Computed values

According to PBEsol, LuCu2 [Fd-3m] has a density of states within about 0.2 eV of the Fermi level of 0.734 states/eV per atom, a shear modulus (Hill average) of 33.00 GPa, a Young's modulus (Hill average) of 89.92 GPa, an elastic constant C11 of 160.9 GPa, an elastic constant C12 of 82.96 GPa and an elastic constant C44 of 29.52 GPa. According to r²SCAN, Ru$_{2}$Ga$_{3}$ [I4/mmm, #139] has a density of states within about 0.2 eV of the Fermi level of 0.383 states/eV per atom, a Drude plasma energy (mean over directions) of 4.439 eV, a Drude plasma energy (in the basal plane) of 4.814 eV, a Drude plasma energy (along c) of 3.571 eV, a resistivity times mean free path, ρλ (mean over directions) of 14.16 10⁻¹⁶ Ω m² and a resistivity times mean free path, ρλ (in the basal plane) of 12.24 10⁻¹⁶ Ω m². At the HSE06 level, BaGa [R-3m, #166] (-1.5% [11-20] uniaxial strain) shows a calculated band gap of 0.00 eV. At the PBEsol+SOC level, Sr2RuRhGe2 [P-4m2] shows a density of states within about 0.2 eV of the Fermi level of 0.572 states/eV per atom. According to optB88-vdW, ordered Hf$_{0.5}$Zr$_{0.5}$W$_{2}$ [F-43m, #216] has an energy of formation of -0.16 eV per atom. At the PBEsol level, FeNiSi2 [P4/mmm] shows an elastic constant C12 of 169.9 GPa, an elastic constant C13 of 182.3 GPa, an elastic constant C33 of 242.4 GPa, an elastic constant C44 of 73.24 GPa, a largest spin moment on one atom of 0.637 μB and a Poisson's ratio (Hill average) of 0.399. At the LDA level, La$_{2}$SbSe [C2/m, #12] shows a volume of 30.1 Å³ per atom. At the r²SCAN level, BaTiP$_{2}$S$_{8}$ [P-3, #147] shows a volume of 22.2 Å³ per atom. According to HSE06, wolframite InNbO$_{4}$ (remark: without LO-TO splitting) has a top optical phonon of 825 cm⁻¹. Experiment gives it a highest zone-centre phonon of 817 cm⁻¹ (powder, Raman spectroscopy). According to MS-PBEl, W$_{3}$Ir$_{5}$ [Amm2, #38] has a volume of 14.5 Å³ per atom. According to PET-OMat-S (machine-learned potential), Cs$_{2}$Al$_{2}$P$_{2}$S [C2/m, #12] has a shear modulus (Hill average) of 16.96 GPa, a Young's modulus (Hill average) of 41.69 GPa, a Poisson's ratio (Hill average) of 0.229, a longitudinal speed of sound in a polycrystal of 3.752 km/s, a transverse speed of sound in a polycrystal of 2.224 km/s and an elastic Debye temperature of 239.7 K. At the HSE06 level, ScMoV$_{4}$ [F-43m, #216] shows an energy of formation of 0.16 eV per atom. At the HSE06 level, LuNi2Si2 [I4/mmm] shows a volume of 14.3 Å³ per atom. According to PBEsol, Ba$_{2}$CuO$_{2}$F [R-3m, #166] ((0001) biaxial strain, ε = -1%) has a volume of 20.9 Å³ per atom. At the r²SCAN level, GaVO$_{4}$ [Cmcm, #63] (remark: doubtful) shows a mean electron mass of 3.26 electron masses. According to PBEsol, Si$_{4}$C$_{3}$Ge [I-42m, #121] (-0.5% [110] uniaxial strain) (remark: without LO-TO splitting) has a top optical phonon of 738 cm⁻¹. At the r²SCAN level, CSi5 [C2/m] shows an energy of formation of 0.15 eV per atom. At the PBEsol level, ordered Zn$_{0.4}$Cd$_{0.6}$S$_{0.6}$Te$_{0.4}$ [C2, #5] (remark: doubtful) shows a mean electronic relative permittivity of 7.688 and a long-wavelength refractive index (mean over directions) of 2.773. At the HSE06 level, Y$_{4}$N$_{2}$S$_{2}$Se [C2/m, #12] shows a calculated band gap of 2.28 eV. According to MS2, Li2LuBiTe4 [P2/m] (remark: doubtful: it includes the strain energy of another functional's geometry) has an energy of formation of -0.89 eV per atom. At the r²SCAN level, ordered CuGa$_{0.5}$Al$_{0.5}$S$_{1.5}$Se$_{0.5}$ [P1, #1] shows a density of 4.306 g/cm³, a mean distance to the nearest neighbour of 2.294 Å, a lattice constant a of 5.374 Å, a lattice constant b of 5.385 Å, a lattice constant c of 6.524 Å and a mean distance from the Ga site to its 4 nearest neighbours of 2.326 Å. According to HSE06, Pt6InGe [P4/mmm] has a volume of 15.5 Å³ per atom. At the r²SCAN level, MnFe3Ni2Ge2 [Fmmm] shows an energy of formation of -0.14 eV per atom. At the CHGNet 0.3.0 (machine-learned potential) level, Sc$_{2}$HfTaO [P4/mmm, #123] shows an elastic constant C44 of 33.73 GPa, a Poisson's ratio (Hill average) of 0.355, a longitudinal speed of sound in a polycrystal of 3.703 km/s, a transverse speed of sound in a polycrystal of 1.757 km/s and an elastic Debye temperature of 225.2 K.